| Crystal | Symmetry | System | Functional | Remark | Result | experiment |
|---|---|---|---|---|---|---|
| HgZnS2 | P3m1 | +1% biaxial strain in the (11-20) plane | WC | - | calculated band gap 0.0 eV | - |
| RhPt | P4/mmm | (110) biaxial strain, ε = -1.6% | GGA-PBEsol | - | volume 14 Å³/atom | - |
| MoFeCuMg | P4mm | on the lattice of MoFeCuIn | GGA-PBE | - | density of states within about 0.2 eV of the Fermi level 0.845 states/eV per atom; mean Fermi velocity 2.381 10⁵ m/s; spin polarisation near the Fermi level -20.35 %; largest spin moment on one atom 2.146 μB | - |
| Fe3Pt2Pd3 | P-4m2 | - | GGA-PBEsol | - | net magnetic moment 1.3 μB/atom | - |
| Cu2AuIn | F-43m | - | GGA-PBEsol | - | density of states within about 0.2 eV of the Fermi level 0.264 states/eV per atom; mean Fermi velocity 12.82 10⁵ m/s | - |
| t-hafnia | - | (110) biaxial strain, ε = +1% | GGA-PBEsol | - | lowest optical phonon at the zone centre (negative if imaginary) 66.57 cm⁻¹ | - |
| Ag3CuI4 | R-3m | - | r²SCAN | - | mean electron effective mass 0.28 m_e | - |
| TaW2Mo | P2/m | (001) biaxial strain, ε = +0.75% | RPBE | - | density of states within about 0.2 eV of the Fermi level 0.384 states/eV per atom; mean Fermi velocity 7.508 10⁵ m/s | - |
| TiMoRe2 | Fm-3m | (110) biaxial strain, ε = -1% | SCAN | - | calculated band gap 0.0 eV | - |
| Ga6PAs2Sb3 | Pm | +0.75% uniaxial deformation along [001] | PET-MAD-S 1.6 (machine-learned potential) | - | energy relative to the unstrained cell 0.437 meV/atom; uniaxial stress, positive in tension 0.732 GPa | - |
| InF3 | Pm-3m | -2.4% biaxial strain in the (001) plane | LDA | - | volume 17 Å³/atom | unstrained InF3 (R-3c): volume = 15.19 Å³/atom (diffraction) |
| Zr | Fm-3m | - | r²SCAN | - | density 6.479 g/cm³; mean distance to the nearest neighbour 3.210 Å; lattice constant a 4.539 Å; shortest distance from Zr to another atom 3.210 Å | Zr (hexagonal, P63/mmc): density = 6.52 g/cm³ (single crystal, 298 K) |
| Pd3Ni3GeSi2 | P-6 | - | GGA-PBE | - | density of states within about 0.2 eV of the Fermi level 0.262 states/eV per atom | - |
| RbKGeF6 | P3m1 | - | GGA-PBE | - | lattice constant a 5.864 Å; density 3.502 g/cm³; mean distance to the nearest neighbour 2.084 Å | - |
| CdZnS2 | P-4m2 | using the CdZnSe2 cell parameters | LDA | without LO-TO splitting | highest zone-center phonon frequency 260 cm-1 | - |
| Sr2VCrO5 | Ima2 | - | r²SCAN | - | largest spin moment on one atom 2.920 μB | - |